compound	symmetry	system	theory	remark	result	measured
Co1 Ru7	No. 38	-	GFN1-xTB (tight binding)	-	lowest q = 0 optical phonon frequency ν_opt (minus sign if imaginary) 99.26 1/cm	-
Ba2Si (dibarium silicide)	No. 225	-	DFT-r2SCAN	-	VRH shear modulus G 11.87 GPa; Young's modulus (Voigt–Reuss–Hill average) 30.32 GPa; elastic constant C11 50.90 GPa; elastic constant C12 8.53 GPa; elastic constant C44 7.89 GPa	-
2H delafossite copper indium oxide	-	-	DFT (LDA)	-	volume per atom 13.4 Å^3/atom	CuInO2 (R-3m): volume = 13.60 Å³/atom (diffraction)
Bi1 La1 O6 Sc2	No. 156	-	DFT-PBE	-	a-axis length 3.657 angstrom; c 12.10 angstrom; density ρ 6.325 g/cc; average nearest-neighbour interatomic distance 2.207 angstrom; shortest center-to-vertex distance in the La coordination polyhedron 2.349 angstrom; longest La bond length in the first coordination shell 2.470 angstrom	-
N6 Nb1 Ta4 V1	No. 174	at 5 GPa	DFT-r2SCAN	-	relative volume change -1.566 %	-
Cu1 F1 P1 Pb1	No. 123	-	WC	-	density of electronic states g(E) within roughly 0.2 eV on either side of the Fermi level 0.188 states/eV per atom; mean carrier speed at the Fermi energy 10.81 10⁵ m/s; VRH shear modulus G 31.51 GPa; Young's modulus (Voigt–Reuss–Hill average) 81.88 GPa; elastic constant C11 82.28 GPa; elastic constant C12 39.40 GPa	-
Hg1 S4 Zn3	No. 156	under biaxial strain of -1.5% in the (0001) plane	DFT-PBE	doubtful	εs 11.5	-
Ga1 In1 Mg3 O6	No. 160	-	MACE-MPA-0 (machine-learned potential)	-	elastic constant C44 51.22 GPa; Poisson's ratio (Hill) 0.328; vL (polycrystal) 6.712 km/s; vt (polycrystal) 3.397 km/s; Debye temperature derived from elastic moduli 492.5 K	-
CsKF2	P4/mmm	-	DFT (LDA)	doubtful	directional harmonic mean hole mass ⟨1/mh*⟩⁻¹ 1.672 m_0	-
Ga8 S3 Se5	No. 8	-	PBE+D3(BJ)	-	directional harmonic mean hole mass ⟨1/mh*⟩⁻¹ 0.292 m_0	-
wurtzite CdS	P63mc	+6.75% shear strain between [0001] and [1-100]	PBE+D3	without LO-TO splitting	maximum zone-center phonon frequency (no LO-TO splitting) 290 1/cm	CdS (F-43m): highest zone-centre phonon = 246 cm⁻¹ (film, 4.1 nm, 100 K, in situ resonant Raman)
Cd1 Hg1 Te2	No. 156	under uniaxial strain of -2% in the [11-20] direction	Stillinger-Weber (force field)	-	volume per atom 33.6 Å^3/atom	-
rock-salt ScN	Fm-3m	-3% biaxial strain in the (001) plane, other dimensions held	DFT-PBEsol	-	density of electronic states g(E) within roughly 0.2 eV on either side of the Fermi level 0.038 states/eV per atom; strain-induced change in total energy 38.01 meV atom⁻¹; average in-plane stress (tensile positive) -19.39 GPa	-
rhombohedral Bi	R-3m	-	optB88-vdW	-	volume per atom 37.2 Å^3/atom	volume = 35.38 Å³/atom (diffraction)
Ta3N5	Imm2	-	DFT-r2SCAN	-	a-axis length 3.429 angstrom; unit-cell parameter b 10.63 angstrom; c 5.061 angstrom; density ρ 11.03 g/cc; average nearest-neighbour interatomic distance 2.018 angstrom; shortest center-to-vertex distance in the N coordination polyhedron 1.987 angstrom	Ta3N5 (Ti3O5 type, C2/m): density = 10.04 g/cm³ (calculated from lattice constants, electron diffraction)
Ge1 Si3 Ti1 Zr1	No. 5	under biaxial strain of -3% in the (001) plane	PET-OMat-S (machine-learned potential)	-	volume per atom 15.2 Å^3/atom	-